First-principles data

monoclinic Na2BaHfF8 [P2/m, No. 10] was studied in r²SCAN, where its electron mass (at 3° from c) equals 0.65 m_e, its electron mass (along b) equals 0.71 m_e and its electron mass (at 3° from the normal to the bc plane) equals 0.89 m_e. Within r²SCAN, orthorhombic La2IrCu [Amm2, No. 38] is found to have a states at Fermi level with spin-orbit coupling of 0.81 per eV per atom and a cohesive energy with spin-orbit coupling of 4.99 eV/atom. tetragonal Ca2PdCu4Ga3 [P-4m2, No. 115] was studied in r²SCAN (remark: metallic, and in good metals electrons carry most of the heat), where its bulk over shear modulus equals 4.81, its longitudinal sound speed equals 4.10 km/s, its transverse sound speed equals 1.66 km/s, its mean sound speed equals 1.87 km/s, its Debye temperature equals 216 K and its minimum lattice thermal conductivity equals 0.62 W/(m K). Within r²SCAN+rVV10, simple cubic Sb is found to have a plasma frequency of 10.97 eV, a rms Fermi velocity of 16.9 ×10⁵ m/s and a resistivity times mean free path of 7.08 ×10⁻¹⁶ Ω m². tetragonal PaF5 [I4/m, No. 87] was studied in r²SCAN+rVV10, where its hole mass (in the ab plane) equals 5.4 m_e and its hole mass (along c) equals 5.0 m_e. K3MoCl6 [P21/c] was studied in r²SCAN+U+rVV10, where its elastic constant (C11) equals 39.1 GPa, its elastic constant (C12) equals 18.3 GPa, its elastic constant (C13) equals 13.6 GPa, its elastic constant (C22) equals 32.6 GPa, its elastic constant (C23) equals 15.2 GPa and its elastic constant (C33) equals 36.2 GPa. Within r²SCAN, tetragonal RhIr2InB [P4/mmm, No. 123] is found to have a computed band gap of 0.00 eV. Within r²SCAN, monoclinic La3Au4Si2 [C2/m, No. 12] is found to have a shear modulus of 37.3 GPa, a Young's modulus of 98.5 GPa, a Poisson ratio of 0.32, a density of 9.81 g/cm³, a hydrostatic bulk modulus of 86.5 GPa and a universal anisotropy index of 0.29. monoclinic Sr3Ti5O12 [C2/c, No. 15] was studied in r²SCAN+U shifted to the HSE06 gap, where its direct absorption at 589 nm equals 0.00 per μm and its efficiency of an ideal solar cell 0.5 μm thick by direct absorption equals 11.8 %. Within r²SCAN+U, monoclinic CePmCl5 [P21/m, No. 11] is found to have a volume of 27.2 Å³ per atom. Y3Pt4Zn4 [Immm] was studied in r²SCAN, where its nearest neighbours (Pt–Zn) equals 2.55 Å and its nearest neighbours (Y–Pt) equals 2.96 Å. Within r²SCAN, LiTb2CuO2Se2 [P-4m2] is found to have an electrons per atom (filled shells, Tb 5d) of 1.3, a band centre from the valence band top (filled shells, Tb 5d) of -4.14 eV, an electrons per atom (filled shells, Cu 3d) of 9.8, a band centre from the valence band top (filled shells, Cu 3d) of -1.79 eV, an electrons per atom (filled shells, O 2p) of 4.8 and a band centre from the valence band top (filled shells, O 2p) of -3.84 eV. Within r²SCAN+rVV10, La6Ge2PSe3 [C2/m] is found to have a field gradient Vzz (Ge) of 0.90 ×10²¹ V/m², a field gradient's asymmetry (Ge) of 0.39, a quadrupole coupling size (Ge) of 4.27 MHz, a highest NQR line (Ge) of 0.703 MHz, a field gradient Vzz (P) of 0.69 ×10²¹ V/m² and a field gradient's asymmetry (P) of 0.74. Within r²SCAN+rVV10, PdTe2 [Pnma] is found to have a unscreened plasma energy of free electrons of 3.85 eV, a least unscreened plasma energy over polarisations of 3.58 eV, a lowest plasmon of 17.46 eV, a plasmonic quality −ε1/ε2 at 633 nm of 0.55, a sunlight absorbed by an opaque piece of 32 % and a daylight through a 10 nm film of 20 %. In experiments on PdTe2 (P-3m1), the plasma energy is 4.5 eV (roughly, in the basal plane, at a low temperature, from the optical conductivity's spectral weight, on a single crystal). Within r²SCAN, Rb2NbOCl5 [I4mm] is found to have a r2SCAN gap without the coupling of 2.28 eV. Within r²SCAN, tetragonal Ca2Zn4Ga3Al [P-4m2, No. 115] (remark: metallic, and in good metals electrons carry most of the heat) is found to have a bulk over shear modulus of 1.81, a longitudinal sound speed of 4.74 km/s, a transverse sound speed of 2.67 km/s, a mean sound speed of 2.97 km/s, a Debye temperature of 333 K and a minimum lattice thermal conductivity of 0.79 W/(m K). Within r²SCAN, Pd4Si [Fdd2] is found to have a mean interband ε2 from 800 to 2500 nm of 27. orthorhombic Y5Mo2O12 [Pmn21, No. 31] was studied in r²SCAN+U, where its mean Bader charge (Y) equals 2.25 e, its mean Bader charge (Mo) equals 2.41 e and its mean Bader charge (O) equals -1.34 e. Within r²SCAN+rVV10, trigonal CdI [P-3m1, No. 164] is found to have an electron mass (in the ab plane) of 0.25 m_e and an electron mass (along c) of 0.20 m_e. Within r²SCAN, hexagonal SrFe2Rh3 [P6/mmm, No. 191] is found to have a field gradient Vzz (Rh) of -4.27 ×10²¹ V/m² and a field gradient's asymmetry (Rh) of 0.90. Within r²SCAN+rVV10, orthorhombic FrCeAuTe3 [Cmcm, No. 63] is found to have an energy above hull of 5 meV/atom, a density of 7.21 g/cm³ and a formation energy with spin-orbit coupling of -1.133 eV/atom. monoclinic TlOH [P21, No. 4] was studied in r²SCAN+rVV10, where its electrons per atom (filled shells, H 1s) equals 0.3 and its band centre from the valence band top (filled shells, H 1s) equals -6.24 eV. Within r²SCAN+U+rVV10, triclinic C12H18MnO14S2 [P-1, No. 2] is found to have an other spins edge below the valence band top of 1.02 eV and an other spins edge above the conduction band bottom of 0.00 eV. Within r²SCAN+rVV10, trigonal MgBr2 [P-3m1, No. 164] is found to have an electrons per atom (filled shells, Br 4p) of 5.7 and a band centre from the valence band top (filled shells, Br 4p) of -1.53 eV. Ca3HfNb3N8 [R-3m] was studied in r²SCAN, where its interband ε2 (3 eV) equals 9.9 and its interband ε2 (5 eV) equals 4.6. Within HSE06, monoclinic RbCOF3 [P21/c, No. 14] is found to have a computed least direct gap of 8.31 eV and a computed band gap with spin-orbit coupling of 8.31 eV. Ba4Sn3O10 [I4/mmm] was studied in r²SCAN shifted to the HSE06 gap, where its refractive index at 589 nm (across c) equals 2.02 and its refractive index at 589 nm (along c) equals 2.03. triclinic Ge7Si9 [P1, No. 1] was studied in r²SCAN, where its gap slope with pressure equals -16.3 meV/GPa, its computed gap slope with log volume equals 1.41 eV, its computed least direct gap slope with log volume equals 1.60 eV and its hydrostatic bulk modulus equals 86.1 GPa. tetragonal SrPdCuGa2 [P4/nmm, No. 129] was studied in r²SCAN, where its mean Bader charge (Sr) equals 1.38 e, its mean Bader charge (Pd) equals -0.69 e, its mean Bader charge (Cu) equals -0.60 e and its mean Bader charge (Ga) equals -0.05 e. Within r²SCAN, orthorhombic K2NaLiS2 [Ibam, No. 72] is found to have a r2SCAN gap without the coupling of 3.40 eV. Within r²SCAN, monoclinic Sc4Pt2Ga5 [P2/m, No. 10] is found to have an interband ε2 (0.5 eV) of 94, an interband ε2 (0.75 eV) of 57, an interband ε2 (1 eV) of 42, an interband ε2 (1.25 eV) of 36, an interband ε2 (1.5 eV) of 26 and an interband ε2 (2 eV) of 16. orthorhombic KNiPuS3 [Cmcm, No. 63] was studied in r²SCAN, where its electrons per atom (filled shells, K 3p) equals 6.0, its band centre from the valence band top (filled shells, K 3p) equals -14.10 eV, its electrons per atom (filled shells, Ni 3d) equals 8.6, its band centre from the valence band top (filled shells, Ni 3d) equals -2.09 eV, its electrons per atom (filled shells, Pu 6d) equals 2.5 and its electrons per atom (filled shells, Pu 5f) equals 5.2.